* Hf$_2$PtS$_6$ (space group No. 164): rVV10 (remark: without LO-TO splitting) ω$_{max}$(Γ) 323 cm^-1
* Mg$_2$OS (space group No. 59), at 2 GPa: r2SCAN (remark: without LO-TO splitting) ω$_{max}$(Γ) 636 cm^-1
* Li$_4$HgN$_2$ (space group No. 166): PET-OMAD-S (machine-learned potential) (remark: without LO-TO splitting) ω$_{max}$(Γ) 637 cm^-1
* Y$_4$InZn (space group No. 123), with the lattice vectors of Y$_4$AuZn: PBEsol (remark: without LO-TO splitting) ω$_{max}$(Γ) 160 cm^-1
* SrRu$_2$O$_6$ (space group No. 162), (10-10) biaxial strain, ε = -1.6%: r2SCAN (remark: without LO-TO splitting) ω$_{max}$(Γ) 677 cm^-1; vs measured: unstrained SrRu2O6 (layered hexagonal, Ru honeycomb, P-31m): highest zone-centre phonon 632.5 cm⁻¹ (powder, 300 K, polarized Raman)
* Ba3InO (space group Pm-3m): BEEF-vdW (remark: without LO-TO splitting) ω$_{max}$(Γ) 147 cm^-1
* MgNiCuZn (space group No. 216), at 5 GPa: PET-OMat-S (machine-learned potential) (remark: without LO-TO splitting) ω$_{max}$(Γ) 320 cm^-1
* NaBa$_4$CuC$_2$O$_{10}$ (space group No. 121): r2SCAN (remark: without LO-TO splitting) ω$_{max}$(Γ) 1449 cm^-1
* Ti$_3$Ir$_2$Ga$_3$ (space group No. 189): MACE-MPA-0 (machine-learned potential) (remark: without LO-TO splitting) ω$_{max}$(Γ) 244 cm^-1
* W$_2$S$_3$Te (space group No. 156): PET-OMat-S+D3(BJ) (machine-learned potential) (remark: without LO-TO splitting) ω$_{max}$(Γ) 422 cm^-1
* ZnRh2In (space group Fm-3m): r2SCAN (remark: without LO-TO splitting) ω$_{max}$(Γ) 207 cm^-1
* TaNbTiN$_3$ (space group No. 38): PET-OMAD-S (machine-learned potential) (remark: without LO-TO splitting) ω$_{max}$(Γ) 571 cm^-1
* Sc$_2$FeRuIn$_2$ (space group No. 38), +1.2% axial strain in the [100] direction: SOGGA (remark: without LO-TO splitting) ω$_{max}$(Γ) 284 cm^-1
* Ba$_6$Cu$_2$AuBi$_3$ (space group No. 71): PBEsol (remark: without LO-TO splitting) ω$_{max}$(Γ) 101 cm^-1
* Sc$_4$PSb$_3$ (space group No. 65): r2SCAN (remark: without LO-TO splitting) ω$_{max}$(Γ) 274 cm^-1
* AlB$_3$P$_2$As$_2$ (space group No. 35), with the lattice vectors of AlB$_3$P$_2$Sb$_2$: PBEsol (remark: without LO-TO splitting) ω$_{max}$(Γ) 594 cm^-1